With DFT (PBEsol), we obtain for BeZnSe2 (space group Pmc21, orthorhombic) a lowest optical phonon at the zone centre (negative if imaginary) of 60.08 cm⁻¹, a mean lattice thermal conductivity at 300 K of 18.50 W/(m K) and a mean lattice thermal conductivity at 300 K with a single isotope of each element of 20.12 W/(m K). Calculations on CaZn2As2 (space group P-3m1, trigonal) (lattice parameters set to CaCd2As2 values) with DFT (PBEsol) (remark: without LO-TO splitting) yield a highest zone-center phonon of 181 cm-1. Calculations on Sn2Te2Se (space group C2/m, monoclinic) with r2SCAN meta-GGA yield a density of states within about 0.4 eV of the Fermi level of 0.431 states/eV per atom. With DFT (PBEsol), we obtain for zinc-blende SnGe (under biaxial strain of +3% in the (001) plane) a volume of 29 Å³/atom. With DFT (PBEsol), we obtain for YInGa2N4 (space group I-4, tetragonal) an electron effective mass of 0.20 m_e. With DFT-LDA, we obtain for Sr3BPO3 (space group P63/mmc) a volume of 18 Å³/atom. In experiments on it, the volume is 19.02 Å³/atom (diffraction). Calculations on Zr2TaVN4 (space group P3m1) with TPSS yield a formation energy of -1.4 eV/atom. Calculations on MgZnO2 (space group P4/nmm, tetragonal) (under 4 GPa) with r2SCAN meta-GGA yield a calculated smallest direct gap of 3.937 eV. As measured, MgZnO2 (alloy, P63mc) has a band gap of 4.5 eV (film). Calculations on CdZn3Se4 (space group P-43m) with Hartree-Fock yield a calculated band gap of 8.5 eV. Experimentally, CdZn3Se4 (alloy, F-43m) has a band gap of 2.46 eV (film, 15 K, photoluminescence). With r2SCAN meta-GGA, we obtain for Al6BP7 (space group R3m, rhombohedral) a lowest optical phonon at the zone centre (negative if imaginary) of 60.84 cm⁻¹, a mean lattice thermal conductivity at 300 K of 16.85 W/(m K), a lattice thermal conductivity across the c axis at 300 K of 16.78 W/(m K), a lattice thermal conductivity along the c axis at 300 K of 16.98 W/(m K) and a mean lattice thermal conductivity at 300 K with a single isotope of each element of 16.87 W/(m K). Calculations on Mg2CdZn3O6 (space group P3m1, trigonal) (under biaxial strain of +1.6% in the (10-10) plane) with DFT (PBEsol) (remark: without LO-TO splitting) yield a highest zone-center phonon of 596 cm-1. Calculations on NaAu2AlF6 (space group R-3, rhombohedral) with DFT (PBEsol) yield an electron effective mass of 0.62 m_e. Calculations on CdZn2SeTe2 (space group P2, monoclinic) with PET-OMAD-S (machine-learned potential) yield a formation energy of -0.3 eV/atom. With PET-MAD-S 1.6 (machine-learned potential), we obtain for La2PdCuAl4 (space group Amm2, orthorhombic) a formation energy of -0.6 eV/atom. Calculations on MgPt2Al (space group I4/mmm, tetragonal) with HSE06 hybrid DFT yield an elastic Debye temperature of 330.7 K. With EAM (force field), we obtain for Mo2PtNi (space group Pmm2, orthorhombic) a bulk modulus of 132 GPa. With DFT-LDA, we obtain for Ga2S2Te (space group Cc, monoclinic) (+3% [100] uniaxial strain) a volume of 25 Å³/atom. With GFN1-xTB (tight binding), we obtain for In5ScN6 (space group P31m, trigonal) an elastic constant C44 of 18.42 GPa, a Poisson's ratio (Hill average) of 0.348, a longitudinal speed of sound in a polycrystal of 4.177 km/s, a transverse speed of sound in a polycrystal of 2.018 km/s and an elastic Debye temperature of 276.4 K. With DFT (PBEsol), we obtain for Z phase (NbCrN) (uniaxial strain ∥ [001]: +2%, transverse dimensions constant) a lowest optical phonon at the zone centre (negative if imaginary) of 136.0 cm⁻¹. Calculations on Sr2HfZrP4 (space group P2/m, monoclinic) with BEEF-vdW yield a density of states within about 0.2 eV of the Fermi level of 0.122 states/eV per atom. Calculations on VWAl (space group I4mm, tetragonal) with r2SCAN meta-GGA yield a volume of 15 Å³/atom. With PBEsol on HSE06 bands + spin-orbit coupling, we obtain for GeS (space group P3m1, trigonal) an electron mobility at 300 K (mean over directions) of 97.72 cm²/(V s), an electron mobility at 300 K (in the basal plane) of 112.1 cm²/(V s), a hole mobility at 300 K (mean over directions) of 47.36 cm²/(V s), a hole mobility at 300 K (in the basal plane) of 20.92 cm²/(V s) and a hole mobility at 300 K (along c) of 100.2 cm²/(V s). In the lab, GeS (orthorhombic, Pnma) shows a hole mobility of 70 cm²/(V s) (300 K) and a hole mobility of 90 cm²/(V s). With PET-OMat-S+D3(BJ) (machine-learned potential), we obtain for MgSc2GeN4 (space group I-42m, tetragonal) a shear modulus (Hill average) of 53.68 GPa, a Young's modulus (Hill average) of 143.1 GPa, an elastic constant C11 of 190.4 GPa, an elastic constant C12 of 119.0 GPa, an elastic constant C13 of 120.5 GPa and an elastic constant C33 of 183.7 GPa. Calculations on Hf4PdIn (space group P2/m, monoclinic) with WC yield a volume of 20 Å³/atom.